First-principles data

FeInO3 (Pnma)
functional: r2SCAN+U
cell volume per atom: 10.8 Å³/atom
observed: FeInO3 (P63/mmc): volume 11.67 Å³/atom (296 K, diffraction)

Br6CrRbTl2 (R-3)
functional: r2SCAN+U+rVV10 shifted to the HSE06 gap
n∞: 1.99
electronic contribution to the dielectric constant: 3.97
index of refraction at 589 nm: 2.08
birefringence in the long-wavelength limit: 0.003
birefringence Δn at 589 nm: 0.004
Abbe number: 14

C13H14MnNO3 (C2)
functional: r2SCAN+rVV10
bulk modulus B0: 13 GPa

F7IrK3 (Cm)
functional: r²SCAN
mean Bader effective charge QB of K: 0.90 e
mean Bader effective charge QB of Ir: 2.14 e
mean Bader effective charge QB of F: -0.69 e

Cu5Ga3La2 (Ibam)
functional: r²SCAN
shortest Cu–Ga bond length: 2.44 Å
first-neighbor distance r(Cu–Cu): 2.47 Å
shortest La–Cu bond length: 3.18 Å

Ag2Au4Zn (Cmmm)
functional: r²SCAN
DOS(EF): 0.26 per eV per atom

Al4Ni15Pt (P4/mmm)
functional: r²SCAN
free-carrier plasma frequency: 3.28 eV
root-mean-square Fermi velocity: 2.42 ×10⁵ m/s
λ × ρ0: 14.3 ×10⁻¹⁶ Ω m²
min. plasma freq.: 2.56 eV
maximum plasma frequency: 3.59 eV
product of resistivity and electron mean free path along the most favourable axis: 12.1 ×10⁻¹⁶ Ω m²

CmIrO4 (P2_1/c)
functional: r²SCAN
DOS(EF): 0.29 per eV per atom

F6MgNiPb (P-31c)
functional: r2SCAN+U
cell volume per atom: 14.1 Å³/atom

Ag3CaSn3 (R-3)
functional: r²SCAN
Ca 3d projected DOS at the Fermi level (states/eV per Ca atom): 0.16
Ag 4d projected DOS at the Fermi level (states/eV per Ag atom): 0.029
Sn 5s projected DOS at the Fermi level (states/eV per Sn atom): 0.029
Sn 5p projected DOS at the Fermi level (states/eV per Sn atom): 0.32

AlBiCa2O6 (P2_1/c)
functional: r²SCAN
mean Bader effective charge QB of Ca: 1.60 e
mean Bader effective charge QB of Bi: 2.59 e
mean Bader effective charge QB of Al: 2.59 e
mean Bader effective charge QB of O: -1.40 e

beta-B3H12Y
functional: r²SCAN
electron band mass: 0.76 m₀

B11 AgTi (P4/nmm)
functional: r²SCAN
bulk modulus B0: 115 GPa

LaMg6Zn2 (P4/mmm)
functional: r²SCAN
imaginary dielectric function ε2 (interband only) at 0.5 eV: 83
imaginary dielectric function ε2 (interband only) at 0.75 eV: 41
imaginary dielectric function ε2 (interband only) at 1 eV: 36
imaginary dielectric function ε2 (interband only) at 1.25 eV: 46
imaginary dielectric function ε2 (interband only) at 1.5 eV: 38
imaginary dielectric function ε2 (interband only) at 2 eV: 23

Mn2Pt9Rh (P4/mmm)
functional: r²SCAN
rigidity modulus: 90.2 GPa
modulus of elasticity in tension: 240 GPa
Poisson's ratio ν: 0.33
calculated density: 18.2 g cm⁻³
B: 237 GPa
universal anisotropic index: 0.28

B6Ni3Y2 (Cmmm)
functional: r²SCAN
DOS(EF): 0.32 per eV per atom